Compound & Symmetry & System & experiment & Theory & Remark & Result \\
\hline
Mg3Au & P63/mmc & (0001) surface, 17.2 Å film & - & LDA & - & theoretical bandgap 0.00 eV \\
HfTiO$_4$ & No. 13 & - & HfTiO4 (orthorhombic, Pbcn): optical gap = 3.42 eV (nanostructure, nanocrystalline sputtered film, allowed indirect transition, optical transmission) & HSE06 & - & theoretical bandgap 4.46 eV \\
HfSnO4 & Cmmm & (100) surface, 13.7 Å film & - & PBE & - & valence band maximum below the vacuum level 7.46 eV \\
TiPN$_3$ & No. 38 & - & - & HSE06 & - & theoretical largest energy gap near the Fermi level 1.737 eV; theoretical energy gap between occupied and unoccupied states 1.737 eV \\
Cd3SeTe2 & I-4m2 & (100) surface, 6.8 Å film & - & AM05 & - & CBM depth below vacuum 3.58 eV \\
ZrGeO$_4$(001) surface & No. 88 & t$_{film}$ = 10.5 Å & - & optB88-vdW & - & CBM depth below vacuum 3.84 eV \\
rutile TiO$_2$(001) surface & No. 136 & t$_{film}$ = 5.9 Å & TiO2 (rutile, P42/mnm): electron affinity = 4 eV & HSE06 & - & CBM depth below vacuum 3.56 eV \\
Al2AsPO8 & I-4 & - & - & SevenNet-l3i5 (machine-learned potential) & - & formation energy from the elements -2.32 eV per atom \\
Sc3AlN4 & R-3m & (11-20) surface, 6.2 Å film & - & PBEsol & - & average distance from each atom to its closest neighbor 2.000 angstrom; film thickness measured between the outermost atomic centers 4.568 angstrom; shortest interatomic distance 1.905 angstrom \\
AlV$_2$Re & No. 225 & - & - & WC & doubtful: it includes the strain energy of another functional's geometry & ΔE$_{mix}$ vs. Fm$\bar{3}$m AlRe$_3$ and Fm$\bar{3}$m AlV$_3$ -145.1 meV/atom \\
Si$_2$CGe(10$\bar{1}$0) surface & No. 186 & t$_{film}$ = 8.8 Å & - & PBEsol & - & work function 5.05 eV \\
Sn$_3$SSe$_5$ & No. 146 & two-dimensional structure, 2L & - & HSE06@PBE & doubtful & valence band maximum below the vacuum level 6.45 eV \\
PbHCl(11$\bar{2}$0) surface & No. 194 & t$_{film}$ = 5.9 Å & - & PBEsol & - & CBM depth below vacuum 3.64 eV \\
gamma-P$_3$N$_5$(100) surface & - & t$_{film}$ = 5.2 Å & - & r²SCAN & - & CBM depth below vacuum 4.77 eV \\
Bi2Sb2S3TeSe2 & Pm & - & - & PBE+D3(BJ) & - & average electron effective mass 0.21 m_0 \\
SnSi$_5$N$_8$ & No. 6 & - & - & PET-OMat-S+D3(BJ) (machine-learned potential) & - & bulk modulus B 168 GPa \\
Ga$_2$AlInO$_6$ & No. 146 & - & - & r²SCAN & - & mean atomic volume 10.1 Å³ per atom \\
AgCu$_2$Sn & No. 63 & - & - & r²SCAN & - & mean atomic volume 15.7 Å³ per atom \\
Nb$_4$TiN$_5$(110) surface & No. 139 & t$_{film}$ = 8.8 Å & - & r²SCAN & - & density of states within about 0.2 eV of the Fermi energy 0.439 states/eV per atom \\
chalcopyrite CuInTe$_2$(110) surface & - & t$_{film}$ = 8.7 Å & bulk CuInTe2 (I-42d): band gap = 0.95 eV & PBE & - & theoretical smallest direct gap 0.827 eV \\
Ni$_2$InSb(100) surface & No. 31 & t$_{film}$ = 3.8 Å & - & PET-OMat-S (machine-learned potential) & - & E$_{surf}$ 0.77 J/m^2 \\
rock-salt SnSe & Fm-3m & (110) surface, 6.3 Å film & - & r²SCAN & - & average distance from each atom to its closest neighbor 2.918 angstrom; film thickness measured between the outermost atomic centers 4.081 angstrom; shortest interatomic distance 2.888 angstrom \\
WMo$_3$Se$_8$ & No. 25 & neutral Mo$_\text{Se}$ (site 4 of 4), calculated in a cell of 24 atoms & - & r2SCAN+rVV10 & - & net spin magnetic moment per cell 2.001 μ_B; maximum spin magnetic moment on a single atom 1.976 μ_B \\
MgZn$_5$O$_6$(10$\bar{1}$0) surface & No. 157 & t$_{film}$ = 4.9 Å & - & HSE06@PBE & - & valence band maximum below the vacuum level 7.63 eV \\
KNa$_5$Sb$_2$O$_8$ & No. 3 & - & - & PBEsol & - & ΔE$_{mix}$ vs. P2/c K$_3$SbO$_4$ and P2/c Na$_3$SbO$_4$ 0.404 meV/atom \\
GdO & No. 216 & - & - & r²SCAN & not the ground state; doubtful & density of states within about 0.2 eV of the Fermi energy 0.251 states/eV per atom; near-E$_F$ spin polarization 63.89 % \\
β-GaSe & P63/mmc & sheet, 1 layer & GaSe (P63/mmc): band gap = 3.0 eV (film, doped, 2 layers, 77 K, scanning tunnelling spectroscopy) & HSE06 & - & theoretical bandgap 2.95 eV \\
L12 La$_3$In(111) surface & - & t$_{film}$ = 11.7 Å & bulk La3In (Pm-3m): band gap = 0 eV (a metal, no gap) & PBE & - & theoretical bandgap 0.00 eV \\
NiSb$_2$O$_4$ & No. 135 & neutral v$_\text{Sb}$, calculated in a cell of 28 atoms & - & r2SCAN+rVV10 & not the ground state & net spin magnetic moment per cell 5.003 μ_B; maximum spin magnetic moment on a single atom 1.209 μ_B \\
LiBiO$_3$ & No. 167 & - & LiBiO3 (Pccn): optical gap = 1.8 eV (diffuse reflectance) & PBEsol & - & theoretical bandgap 0.68 eV \\
Si3Ge2C3 & Fmm2 & - & - & PBEsol & - & mean C–neighbor distance (4 nearest neighbors) 1.986 angstrom \\
TiW(010) surface & No. 65 & t$_{film}$ = 11.4 Å & - & PBE & - & E$_{surf}$ 2.40 J/m^2 \\